* Ni12PbSn3 [P4/mmm]: PBE energy of formation -0.10 eV/atom
* AlAs3GaIn [Imm2], (100)-plane biaxial strain: -1.5%: PBE lattice constant a 4.196 Å, lattice constant b 4.100 Å, lattice constant c 17.41 Å, density 4.836 g/cm³, mean distance to the nearest neighbour 2.504 Å, shortest distance from In to its first shell of neighbours 2.618 Å
* C2O6Zr [C222]: PBE energy of formation -1.62 eV/atom
* Li2O (lithium oxide) [Fm-3m], (001)-plane biaxial strain: +3.6%: r2SCAN+D3(BJ) (remark: doubtful; without LO-TO splitting) top optical phonon 567 cm-1; vs expt.: unstrained Li2O (antifluorite, Fm-3m): highest zone-centre phonon 520 cm⁻¹ (powder, Raman spectroscopy)
* CNbSiW [R3m], (0001)-plane biaxial strain: +3.6%: r2SCAN volume 14.0 Å³/atom
* O6RuSr2Zr [C2/m], +0.75% uniaxial deformation along [100]: PBEsol volume 12.8 Å³/atom
* MgZn3O4 [Amm2], -1% uniaxial strain along [010]: rigid-ion Morse (force field) energy relative to the unstrained cell 0.396 meV/atom, uniaxial stress, positive in tension -1.018 GPa
* MoSTe [R3m]: HSE06@PBE theoretical band gap 0.75 eV
* T1-phase sodium niobate: MACE-MPA-0 (machine-learned potential) volume 12.4 Å³/atom; vs expt.: NaNbO3 (Pbcm): volume 11.88 Å³/atom (diffraction)
* rock-salt AgF [Fm-3m], -2.4% uniaxial strain along [001]: PET-MAD-S 1.6 (machine-learned potential) volume 14.9 Å³/atom; vs expt.: unstrained AgF (Fm-3m): volume 14.89 Å³/atom (diffraction)
* L21 AlNbRu2: PBEsol energy of formation -0.63 eV/atom
* Ba4Sb3 [I-43d]: SevenNet-0 (machine-learned potential) energy of formation -1.13 eV/atom
* HfIrPZr [Pm]: PBEsol density of states within about 0.2 eV of the Fermi level 0.653 states/eV per atom
* Br3N3Ni2Sc2 [P-6m2]: PET-OMat-S (machine-learned potential) volume 16.7 Å³/atom
* Al6Au4Rb [P-6m2]: PET-OMat-S (machine-learned potential) bulk modulus 81 GPa
* C3Ge5 [P3m1], 12 GPa: PBEsol density of states within about 0.2 eV of the Fermi level 0.264 states/eV per atom
* SSeZn2 [P-4m2], (001)-plane biaxial strain: +1%: PBEsol strain normal to the (001) plane -1.227 %
* MgPbS2 [Pmmn]: vdW-DF-cx (remark: doubtful: it includes the strain energy of another functional's geometry) energy of formation -1.07 eV/atom
* Mo2N3W [P6_3/mmc]: PBEsol density of states within about 0.4 eV of the Fermi level 0.453 states/eV per atom, energy relative to the P-6m2 order -2.357 meV/atom
* cubic lead zirconate [Pm-3m]: LDA (remark: doubtful: it includes the strain energy of another functional's geometry) energy relative to the Amm2 structure 50.44 meV/atom
* Ag2AlLi [P4/mmm], (001)-plane biaxial strain: +1.5%: PBE density of states within about 0.2 eV of the Fermi level 0.259 states/eV per atom, mean Fermi velocity 11.88 10⁵ m/s, mean in-plane stress, positive in tension 1.863 GPa
* Al2AsSb [Pmm2]: PBEsol hole mass (harmonic mean over directions) 0.198 m_e, shear modulus (Hill average) 33.21 GPa, Young's modulus (Hill average) 84.48 GPa, Poisson's ratio (Hill average) 0.272, Vickers hardness (empirical estimate) 5.014 GPa
* CK4SeZn [R3m], (0001)-plane biaxial strain: -1%: PBE volume 31.6 Å³/atom
* Ge2TaTi [Pmm2], (001)-plane biaxial strain: +2.4%: PBEsol lattice constant a 3.030 Å, lattice constant b 4.311 Å, lattice constant c 5.026 Å, density 9.462 g/cm³, mean distance to the nearest neighbour 2.741 Å, shortest distance from Ta to its first shell of neighbours 2.755 Å